{"formula": "AlCuNiCo (110)", "sg": "F-43m", "case": "6.0 Å film", "xc": "PBEsol", "net spin moment [μB/atom]": 0.2}
{"formula": "LaFeSi2", "sg": "Cmcm", "case": "(001) surface, 4.0 Å film", "xc": "HSE12s", "net spin moment [μB/atom]": 0.7}
{"formula": "Ga4AlMn3Co8", "sg": "Pm-3m", "xc": "HSE06", "net spin moment [μB/atom]": 1.3}
{"formula": "Pt2Ni3Rh3Ag", "sg": "Cm", "xc": "r2SCAN+rVV10", "net spin moment [μB/atom]": 0.7}
{"formula": "RuRbF6", "case": "slab cut parallel to the (11-20) plane, about 8 Å thick", "xc": "PBEsol", "net spin moment [μB/atom]": 0.4}
{"formula": "Co2LaP2", "sg": "P4/nmm", "expt.": "Co2LaP2 (I4/mmm): net moment = 0.184 μB/atom (at 2 K, from Arrott plots of the magnetisation, on a single crystal)", "xc": "PBEsol", "net spin moment [μB/atom]": 0.1}
{"formula": "VTi2Hf2Se10", "sg": "C2/m", "case": "isolated sheet, 2 layers", "xc": "r2SCAN+D3(BJ)", "net spin moment [μB/atom]": 0.1}
{"formula": "VTiHfS4Te2", "sg": "Cm", "xc": "MS-PBEl", "net spin moment [μB/atom]": 0.2}
{"formula": "NpAs", "sg": "Fm-3m", "xc": "PBEsol+SOC", "net spin moment [μB/atom]": 1.6}
{"formula": "Co4CaAs2", "sg": "P4_2/mnm", "xc": "PBEsol", "net spin moment [μB/atom]": 0.2}
{"formula": "Nb3VO8", "sg": "Pm", "xc": "r²SCAN", "net spin moment [μB/atom]": 0.2}
{"formula": "Ti3IrCo2", "sg": "P4/mmm", "case": "(110) surface, 8.3 Å film", "xc": "r²SCAN", "remark": "doubtful", "net spin moment [μB/atom]": 0.2}
{"formula": "Co2Mo", "case": "slab cut parallel to the (001) plane, about 8 Å thick ({0001} on the underlying hexagonal axes), with Ni for the outermost Co", "xc": "r²SCAN", "net spin moment [μB/atom]": 0.3}
{"formula": "OsK2CsO4", "sg": "I-4m2", "xc": "r2SCAN+rVV10", "net spin moment [μB/atom]": 0.1}
{"formula": "HfIn2O5", "case": "slab cut parallel to the (001) plane, about 11 Å thick (on the ordered crystal's own axes), with V for the outermost In", "xc": "TASK", "net spin moment [μB/atom]": 0.2}
{"formula": "Fe2Si", "sg": "P-62m", "xc": "r²SCAN", "net spin moment [μB/atom]": 1.4}
{"formula": "CrBaS2 (100)", "sg": "P4/nmm", "case": "4.5 Å film", "xc": "HISS", "net spin moment [μB/atom]": 1.0}
{"formula": "CoMg2Br6", "sg": "P-31m", "case": "isolated sheet, 1 layer", "xc": "HSE06", "net spin moment [μB/atom]": 0.3}
{"formula": "TaCrC2 (110)", "sg": "P4/mmm", "case": "4.3 Å film", "xc": "r2SCAN+SOC", "remark": "doubtful", "net spin moment [μB/atom]": 0.5}
{"formula": "Mn3Co2", "sg": "C2/c", "case": "(001) surface, 8.7 Å film", "xc": "optPBE-vdW", "remark": "doubtful", "net spin moment [μB/atom]": 0.8}
{"formula": "GaCo2Ir", "sg": "F-43m", "xc": "HSE06", "net spin moment [μB/atom]": 0.9}
{"formula": "Cu2NiPd3 (110)", "sg": "P4/mmm", "case": "4.1 Å film", "xc": "PBEsol", "net spin moment [μB/atom]": 0.2}
{"formula": "Ti3WRu2", "case": "(110) film, about 9 Å thick, with Co for the outermost Ru", "xc": "r²SCAN", "remark": "doubtful", "net spin moment [μB/atom]": 0.2}
{"formula": "Cr2O3 (010)", "sg": "Immm", "case": "5.8 Å film", "xc": "PBEsol+U", "remark": "not the ground state", "net spin moment [μB/atom]": 1.2}